Ba2GaO6P (Pmm2) by DFT-PBE -> volume 14.0 Å^3/atom
aphthitalite (K3NaO8S2) by DFT (r2SCAN) -> volume 14.5 Å^3/atom [experimental value: volume = 14.59 Å³/atom (diffraction)]
AsBiO4Y4 (C2/m), -4.5% uniaxial strain along [010] by DFT-PBEsol -> volume 18.4 Å^3/atom
wurtzite AsIn by PET-OMAD-S (machine-learned potential) -> volume 28.3 Å^3/atom [experimental value: AsIn (F-43m): volume = 27.79 Å³/atom (diffraction)]
As17Eu6Li6 (I-43m) by PBE+U -> volume 23.7 Å^3/atom
CdZnO2 (P3m1) by AM05 -> volume 14.0 Å^3/atom
CoF6Sn (Fm-3m) by DFT (r2SCAN) -> volume 15.8 Å^3/atom [experimental value: CoF6Sn (R-3): volume = 13.65 Å³/atom (diffraction)]
Ag4Rh (I4/m) by DFT-PBEsol -> volume 15.9 Å^3/atom
MnReSb2Yb (P3m1), +0.75% uniaxial strain along [0001] by DFT-PBE -> volume 23.1 Å^3/atom
PbAl2O4 (Ama2) by MACE-MPA-0 (machine-learned potential) -> volume 14.8 Å^3/atom [experimental value: volume = 14.14 Å³/atom (diffraction)]
Al2BaSe6Zr (I-42m) by SevenNet-0 (machine-learned potential) -> volume 23.9 Å^3/atom
Al2AsP (P3m1) by GFN1-xTB (tight binding) -> volume 21.5 Å^3/atom